We ran PBEsol on W5Ag2 (space group C2/m) and found that its formation energy is 0.32 eV/atom.
As measured, LiLa2O3H (Immm) has a = 3.572, b = 3.764, c = 12.979 Å (on the paper's own axes). We ran r2SCAN on LiLa2O3H (space group Immm) and found that its lattice constant a is 3.570 Å, its lattice constant b is 3.770 Å and its lattice constant c is 12.90 Å.
We ran PBEsol on the Sc4SnBiN2(11-20) surface (space group P-6m2) (film 5.0 angstroms in thickness) and found that its work function is 3.43 eV.
We ran MACE-MPA-0 (machine-learned potential) on CaPtPdIn (space group F-43m) and found that its formation energy is -0.69 eV/atom.
We ran r2SCAN+D3(BJ) on a neutral Al vacancy (site 2 of 4) in Ga4Al4Se7S (space group P3m1) (48-atom cell) (remark: doubtful: the moment doesn't fit the electron count, so bands are partly filled on this k-mesh) and found that its calculated widest gap near the Fermi level is 0.518 eV and its calculated gap between filled and empty levels is 0.000 eV.
When a Si-for-O substitution (SiO) in AgNCO (space group Cmcm) (Si doping level: 8.33%) is calculated with rVV10, the net spin moment of the cell is 2 μB and the largest spin moment on one atom is 0.160 μB.
When Cu2O (Pn-3m) is measured, the volume is 12.96 Å³/atom (diffraction). When Cu2O (space group Cmcm) is calculated with PBEsol, the volume is 12.8 Å³/atom.
We ran HSE06 on AgNiTe2 (space group R-3m) and found that its density of states within about 0.4 eV of the Fermi level is 0.443 states/eV per atom.
When Y8SbB18 (space group R3m) (middle pair) is calculated with PBEsol (remark: doubtful), the interaction energy of the pair (negative for attraction) is 0.613 eV.
When a P-for-S substitution (PS) in Mg4SSe3 (space group Pmn2_1) (1/4 substitution) is calculated with BEEF-vdW, the net spin moment of the cell is 1 μB and the largest spin moment on one atom is 0.300 μB.
We ran LDA on a 2D sheet of TiMo2S5Se (remark: doubtful) and found that its ionization energy is 6.19 eV.
We ran PBEsol on the neutral Se vacancy (VSe) (next to 1 Mg, 3 Na and 2 Zr) in Na2MgZrSe4 (space group P2/m) (supercell size: 32 atoms, reference: pure elements) and found that its formation energy is 2.97 eV.
We ran PBEsol on V2Ni10AsP (space group I4/mmm) and found that its formation energy is -0.26 eV/atom.
When the GaAlN2(010) surface (space group Pna2_1) (film 9.4 angstroms in thickness) is calculated with HSE06 (remark: doubtful: the run may have ended in a false, metastable or unconverged electronic or spin state), the ionization energy is 6.58 eV.
We ran HSEsol+SOC on the (11-20) surface of RbLi2InCl6 (space group R-3) (12.7 Å film) and found that its ionization energy is 8.26 eV.
When the CaHg2(11-20) surface (space group P6/mmm) (film 4.9 angstroms in thickness) is calculated with PET-OMat-S (machine-learned potential), the surface energy is 0.50 J/m2.
When the neutral Fe vacancy (VFe) in SrRuFeGe2 (space group I-4m2) (calculated in a cell of 25 atoms) is calculated with HSE06, the density of states within about 0.4 eV of the Fermi level is 0.319 states/eV per atom, the spin polarisation near the Fermi level is -5.13 %, the net spin moment of the cell is 10.07 μB and the largest spin moment on one atom is 3.035 μB.
We ran HSE06 on the (100) surface of YInV2O8 (space group I-4m2) (3.5 Å film) and found that its mean distance to the nearest neighbour is 1.784 Å, its distance between the film's outermost nuclei is 2.563 Å and its shortest distance between two atoms is 1.655 Å.
We ran r2SCAN on a N-for-O substitution (NO) (next to 1 Ti and 2 W) in HfWTi2O8 (space group P-4m2) (N doping level: 3.12%) and found that its density of states within about 0.4 eV of the Fermi level is 0.237 states/eV per atom.
We ran HLE17 on the neutral Ti vacancy (VTi) in a sheet of Ti2MnTe6 (calculated in a cell of 27 atoms) and found that its density of states within about 0.4 eV of the Fermi level is 0.524 states/eV per atom, its spin polarisation near the Fermi level is 18.35 %, its net spin moment of the cell is 8.368 μB and its largest spin moment on one atom is 3.623 μB.
We ran WC on a neutral Si-on-Cr antisite (site 2 of 2) in Cr5MnSi2 (space group P-4m2) (32-atom cell) and found that its density of states within about 0.4 eV of the Fermi level is 0.782 states/eV per atom.
When Ta2Pt2SiGe (space group Pmn2_1) is calculated with r2SCAN, the formation energy is -0.59 eV/atom.
In experiments on Mg0.25Zn0.75O (alloy, wurtzite, P63mc), the band gap is 3.8 eV (film, 300 K, optical absorption). We ran HSE12s on the MgZn3O4(110) surface (space group Cmcm) (film 11.0 angstroms in thickness) and found that its calculated band gap is 3.56 eV.
When Ca3Cu2O4Br2 (space group I4/mmm) is calculated with rVV10, the density of states within about 0.4 eV of the Fermi level is 0.151 states/eV per atom.